Computed values

[DFT (PBEsol)] rock-salt PbTe (space group Fm-3m): bulk elastic modulus = 45 GPa; vs lab value: bulk modulus = 38.9 GPa (6-coordinated)
[PET-OMAD-S (machine-learned potential)] cubic AlSb (space group F-43m), external pressure of 2 GPa (remark: without LO-TO splitting): highest Γ-point phonon frequency = 324 cm^-1; vs lab value: AlSb (F-43m) at ambient pressure: highest zone-centre phonon = 319 cm⁻¹ (infrared reststrahlen reflectivity)